Computed values

formula & symmetry & method & result & observed \\
\hline
tetragonal BaAl$_{2}$Ge$_{2}$ & I4/mmm, tetragonal & r2SCAN & cell volume per atom 23.8 A^3/atom & volume 23.56 Å³/atom (diffraction) \\
tetragonal caesium lithium tungstate & I$\bar{4}$, tetragonal & r²SCAN+rVV10 & ρ 4.59 g/cm³; signed distance to the hull of all other phases (positive above) -4 meV/atom; energy of cohesion 5.60 eV per atom & - \\